First-principles data

compound; symmetry; case; measured; functional; remark; result
N₄Si₂SrZn; I4̄; constrained to the CaZnSi₂N₄ lattice; -; G0W0+BSE; -; real part of the complex refractive index at 589 nm with excitonic effects 2.276
BaMgPd₂Zn₂; P3̄m1; -; -; AM05; -; cell volume per atom 21.0 Å³/atom
gold(I) iodide; P3̄m1; -; -; PET-MAD-S 1.6+D3(BJ) (machine-learned potential); without LO-TO splitting; maximum zone-center phonon frequency (no LO-TO splitting) 114 cm^-1
BaCdAu2Ga; I-4m2; -; -; PET-OMat-S (machine-learned potential); without LO-TO splitting; maximum zone-center phonon frequency (no LO-TO splitting) 126 cm^-1
RbKAuAs; P21/m; -; -; optB86b-vdW; -; cell volume per atom 30.5 Å³/atom
HfZrNiS4; Cm; +1% biaxial strain in the (001) plane; -; PBEsol; -; "strain energy Es 2.029 meV/atom; mean biaxial stress (tension positive) 1.733 GPa"
nickel disilicide; Fm3̄m; -2.25% (110) biaxial strain; unstrained NiSi2 (Fm-3m): volume 13.17 Å³/atom (diffraction); r²SCAN; -; cell volume per atom 12.7 Å³/atom
gold(III) phosphate; I4̄; constrained to the AuAsO₄ lattice; -; r2SCANh; -; theoretical minimum direct energy gap 2.825 eV
HgZnCdSe3; Cc; -1% uniaxial strain along [010]; -; r2SCAN+D3(BJ)-ATM; -; theoretical minimum direct energy gap 0.652 eV
Sr9PN5; Cm; -; -; r²SCAN; -; formation energy per atom -0.71 eV/atom
NScZr; P6̄m2; -; -; PET-MAD-S 1.6 (machine-learned potential); -; formation energy per atom -1.40 eV/atom
Ga; R-3m; at 2 GPa; -; HSE06; -; lowest ω_opt(Γ) (< 0 if imaginary) 34.19 cm^-1
CuCrSe2; R3m; at 5 GPa; -; PBEsol; -; lowest ω_opt(Γ) (< 0 if imaginary) 89.00 cm^-1
S₄SnThTl₂; P2/m; -; -; PBEsol; without LO-TO splitting; maximum zone-center phonon frequency (no LO-TO splitting) 283 cm^-1
AlCdCuTe₃; Cm; -; -; HISS; -; theoretical VBM–CBM gap 1.90 eV
wurtzite MnO; P63mc; -; volume 13.26 Å³/atom (diffraction); PBEsol; not the ground state; cell volume per atom 13.3 Å³/atom
nickel tantalate; C2/m; -; -; PBEsol; -; magnetic moment 0.22 Bohr magnetons per atom
C15 ZrCo2; Fd-3m; +1.6% uniaxial strain along [001], other dimensions held; -; r²SCAN; -; ρ(300 K) 49.5 μΩ cm
Sr3MgN; Pm-3m; -; -; SOGGA; -; K0 36 GPa
AgBO₄Zn₂; I4̄2m; -; -; PBEsol; -; "C13 138.9 GPa; C33 164.2 GPa; C44 53.55 GPa; polycrystalline Poisson's ratio ν (Hill average) 0.373; longitudinal sound velocity vl (polycrystalline) 5.937 km/s; S-wave velocity of the polycrystalline material 2.669 km/s"
HfI₆Ru; P3̄1m; +0.75% (0001) biaxial strain; -; SCAN; -; theoretical VBM–CBM gap 1.64 eV
W4Se5Te3; P3m1; -; -; r2SCAN+rVV10+SOC; -; cell volume per atom 22.4 Å³/atom
zinc-blende GaN; F-43m; -; refractive index 2.3 (zincblende, at 1550 nm); HSE06+BSE; -; real part of the complex refractive index at 589 nm with excitonic effects 2.549
palladium dioxide; P3̄m1; -; -; r2SCAN+rVV10; -; cell volume per atom 11.1 Å³/atom
AgF₆Te; Fm3̄m; +2.4% biaxial strain in (111), no Poisson relaxation; -; PBEsol; without LO-TO splitting; maximum zone-center phonon frequency (no LO-TO splitting) 437 cm^-1
MoN₂Zn; P6₃/mmc; -1.5% (101̄0) biaxial strain; -; AM05; -; theoretical minimum direct energy gap 1.633 eV
CuPt-ordered In₀.₅Al₀.₅P; -; under uniaxial strain of +2% in the [0001] direction, other dimensions fixed; In0.5Al0.5P (alloy, F-43m): smallest direct gap 2.69 eV (film, 5 K); PBEsol; -; theoretical minimum direct energy gap 1.326 eV
H₆PdPt; R3̄; -0.8% (101̄0) biaxial strain; -; r²SCAN; -; "density of electronic states g(E) within roughly 0.2 eV on either side of the Fermi level 0.125 states/eV per atom; strain energy Es 0.260 meV/atom; mean biaxial stress (tension positive) -0.605 GPa"
ordered Cd₀.₄Hg₀.₆Te; R3m; -; -; HSE06; -; cell volume per atom 35.3 Å³/atom
BaGaMgSn₂; I4̄m2; -; -; PBEsol; -; ρ(300 K) 54.6 μΩ cm
Pd₇Ti; I4/mmm; +2.4% (100) biaxial strain; -; r²SCAN; -; "c 15.98 Å; theoretical density 10.91 g/cm3; mean nearest-neighbor separation 2.710 Å; smallest first-neighbour distance of titanium 2.685 Å; distance from Ti to its farthest first-shell neighbor 2.786 Å; perpendicular strain ε⊥ along the (100) normal -3.190 %"
ordered Cd₀.₅Mg₀.₅S; Pmn2₁; -; -; HSEsol; -; theoretical VBM–CBM gap 2.87 eV